First-principles data

* monoclinic BaSrCuAsO (space group Cm, No. 8): SevenNet-0+D3(BJ) (machine-learned potential) volume per atom 22.3 A^3/atom
* orthorhombic Co₄AgCu (space group Amm2, No. 38): GGA-PBEsol polycrystalline longitudinal sound velocity 5.338 km/s, polycrystalline transverse sound velocity 2.583 km/s, Debye temperature from elastic wave velocities 381.1 K
* tetragonal MgGeS₂ (space group P4/mmm, No. 123): PET-MAD-S 1.6 (machine-learned potential) volume per atom 19.0 A^3/atom
* tetragonal Nb₈Re (space group I4/mmm, No. 139): r2SCAN+rVV10 volume per atom 17.4 A^3/atom
* LaMnTiSn2 (space group I-4m2): GGA-PBEsol (remark: doubtful) density of states N(E) averaged over approximately E_F ± 0.2 eV 0.806 states/eV per atom, electron spin polarization in an energy window around E_F -26.55 %, maximum atom-resolved spin moment 3.017 Bohr magnetons, magnetocrystalline anisotropy K per atom (K > 0 for an easy axis) 0.090 meV per atom, volumetric magnetocrystalline anisotropy K_mc (positive for easy axis, negative for easy plane) 0.633 MJ/m³, M_orb for the most magnetic atomic species 0.027 Bohr magnetons
* tetragonal CrRh₄NiZn₂ (space group P4/mmm, No. 123): TASK density of states N(E) averaged over approximately E_F ± 0.2 eV 0.967 states/eV per atom
* orthorhombic K₂SiAs₂ (space group Ibam, No. 72): r²SCAN a-axis lattice constant 7.003 angstrom, lattice constant b 13.32 angstrom, c lattice constant 6.358 angstrom, density ρ 2.868 g/cm^3, average nearest-neighbor distance 2.794 angstrom [measured: a = 6.999 Å (quoted from Hurng et al., on the paper's own axes)]
* Ba2IrPtIn4 (space group Amm2), +1% uniaxial strain along [010]: PET-OMat-S (machine-learned potential) strain energy 0.204 meV per atom, σ_uniaxial (tensile > 0) 0.294 GPa
* orthorhombic Pb₃O₄ (space group Pbam, No. 55): MACE-MPA-0+D3(BJ) (machine-learned potential) volume per atom 17.1 A^3/atom [measured: Pb3O4 (P42/mbc): volume 18.20 Å³/atom (293 K, diffraction)]
* Nb10Pb7 (space group P-31m): r²SCAN a-axis lattice constant 8.275 angstrom, c lattice constant 6.078 angstrom, density ρ 10.96 g/cm^3, average nearest-neighbor distance 2.865 angstrom, minimum first-shell distance around Pb 2.835 angstrom, longest Pb bond length in the first coordination shell 3.742 angstrom
* tetragonal Zr₄O₄TeS₃ (space group I4mm, No. 107): r2SCAN+D3(BJ) formation enthalpy -2.70 eV atom⁻¹
* wurtz-stannite Ag₂CdGeS₄: GGA-PBEsol volume per atom 22.3 A^3/atom
* tetragonal Ba₅AgZn₄ (space group P4/mmm, No. 123): GGA-PBEsol formation enthalpy -0.14 eV atom⁻¹
* monoclinic AlTa₂W₈ (space group C2/m, No. 12): HSE density of states N(E) averaged over approximately E_F ± 0.4 eV 0.438 states/eV per atom
* tetragonal La₂Ti₂O₅Se₂ (space group I4/mmm, No. 139): MACE-MPA-0+D3(BJ) (machine-learned potential) modulus of rigidity (Hill average) 54.17 GPa, isotropic Young's modulus in the Voigt–Reuss–Hill (VRH) scheme 141.0 GPa, second-order elastic constant C11 193.9 GPa, second-order elastic constant C12 77.47 GPa, second-order elastic constant C13 81.98 GPa, second-order elastic constant C33 194.9 GPa
* triclinic C₄H₄TlI₃N₂ (space group P1̄, No. 2), -0.75% axial strain in the [010] direction: r2SCAN+D3(BJ) (remark: doubtful) electron effective mass 1.79 m₀
* triclinic As₂S₇ (space group P1̄, No. 2): HSE06+D3(BJ) calculated E_gap 2.01 eV
* NaBiTi2O6 (space group P4mm): GGA-PBEsol formation enthalpy -2.47 eV atom⁻¹
* NbRh (space group Cmmm): LDA (remark: doubtful: it includes the strain energy of another functional's geometry) formation enthalpy -0.39 eV atom⁻¹
* monoclinic Hf₂MnS₄ (space group C2/m, No. 12): r2SCAN-L magnetic moment 0.56 μB/atom
* monoclinic ZrW₂TaC₄ (space group C2/m, No. 12): vdW-DF2 (remark: doubtful: the cell's symmetry or starting geometry may have kept it from a lower structure) formation enthalpy -0.30 eV atom⁻¹
* tetragonal PdSn₃Bi₃ (space group I4mm, No. 107): r²SCAN formation enthalpy 0.08 eV atom⁻¹
* orthorhombic FePt₂Co (space group Pmmm, No. 47): vdW-DF-cx magnetic moment 1.38 μB/atom
* rhombohedral Na₂CdMnCl₆ (space group R3, No. 146): PET-OMat-S (machine-learned potential) bulk modulus B 32 GPa
* tetragonal BaFeCoP₂ (space group I4̄m2, No. 119): HSE calculated E_gap 0.00 eV
* CdGaAlSe2TeS (space group P1), on the lattice of MgGaAlSe2TeS: vdW-DF3-opt1 calculated minimum direct energy gap 1.397 eV
* monoclinic CrPt₅ (space group Pm, No. 6), uniaxial ε_[010] = +2.4%, ε_⊥ = 0: HSE density of states N(E) averaged over approximately E_F ± 0.4 eV 0.610 states/eV per atom, maximum atom-resolved spin moment 3.491 Bohr magnetons, strain energy 10.79 meV per atom, σ_uniaxial (tensile > 0) 9.102 GPa
* orthorhombic MgB₄ (space group Pnma, No. 62), +2.4% equibiaxial strain in (001): PET-OMat-S (machine-learned potential) strain energy 9.101 meV per atom, mean in-plane normal stress in the tension-positive convention 6.711 GPa
* rhombohedral MgGeO₃ (space group R32, No. 155): SevenNet-l3i5 (machine-learned potential) bulk modulus B 172 GPa [measured: MgGeO3 (ilmenite, R-3): bulk modulus 187 GPa (powder, isothermal, K' assumed 4, cubic anvil press XRD)]
* Pb2SeBr2 (space group R-3m): HLE17 directional harmonic mean hole mass ⟨1/m_h*⟩⁻¹ 0.697 m₀
* cubic LiLuPtGe (space group F4̄3m, No. 216): HSE electron effective mass 0.85 m₀
* tetragonal CdPt₂Al (space group P4/mmm, No. 123): MS-PBEl formation enthalpy -0.78 eV atom⁻¹